1. L21 FeCo2Ge: HISS net magnetic moment μ 1.50 μB per atom; vs observed: saturation moment per atom = 1.42 μB (polycrystal, saturation magnetisation at 5 K)
2. CeAgOS (P4/nmm, #129): r2SCAN net magnetic moment μ 0.25 μB per atom
3. PtAu5 (P4/mmm, #123): rSCAN (remark: doubtful: it includes the strain energy of another functional's geometry) ΔHf 0.01 eV/atom
4. HfPd (P4/nmm, #129): PET-OMAD-S (machine-learned potential) atomic volume 17.8 Å^3/atom
5. Y2Fe2In (Cmmm): r2SCAN DOS within ~0.4 eV of EF 0.810 states/eV per atom
6. Sr2MnZnO2SeS (P3m1, #156), 1 + 1 superlattice: PET-OMat-S (machine-learned potential) second-order elastic constant C44 27.58 GPa, Γ-point frequency of the computational cell's topmost phonon branch 572.6 cm-1, Hill-averaged Poisson ratio 0.298, longitudinal wave velocity of the polycrystalline aggregate 4.607 km/s, transverse wave speed cT in a polycrystalline solid 2.470 km/s, Debye temperature ΘD from the average sound velocity 297.0 K
7. MoMnFeGa (F-43m, #216): PBEsol ΔHf -0.14 eV/atom
8. LaYIr2Zn (Pmmn, #59), 2 + 2 superlattice: SevenNet-0 (machine-learned potential) incompressibility 106 GPa
9. Y2Pt2NiPdIn2 (P3m1, #156), 1 + 1 superlattice: HSE06 DOS within ~0.4 eV of EF 0.462 states/eV per atom
10. InBi (P4/nmm): BEEF-vdW DOS within ~0.4 eV of EF 0.352 states/eV per atom
11. TaRhCuNi3 (R3m, #160): r2SCAN DOS within ~0.4 eV of EF 0.907 states/eV per atom
12. Rh6IrPt (P4/mmm, #123), 1 + 1 superlattice: LDA DOS within ~0.4 eV of EF 1.383 states/eV per atom
13. V2Pd (P4/nmm, #129): LDA DOS within ~0.4 eV of EF 0.976 states/eV per atom
14. MgZrNi4 (F-43m, #216): rVV10 ΔHf -0.42 eV/atom
15. TaCoMo (Imma, #74), 1 + 1 superlattice: PET-OMat-S (machine-learned potential) G_Hill 77.74 GPa, isotropic Young's modulus in the Voigt–Reuss–Hill (VRH) scheme 207.9 GPa, Γ-point frequency of the computational cell's topmost phonon branch 322.1 cm-1, Hill-averaged Poisson ratio 0.337, longitudinal wave velocity of the polycrystalline aggregate 5.036 km/s, transverse wave speed cT in a polycrystalline solid 2.495 km/s
16. LiMgIr4Sn4 (Pmm2, #25), 1 + 1 superlattice: HSE06 (remark: doubtful: it includes the strain energy of another functional's geometry) ΔHf -0.42 eV/atom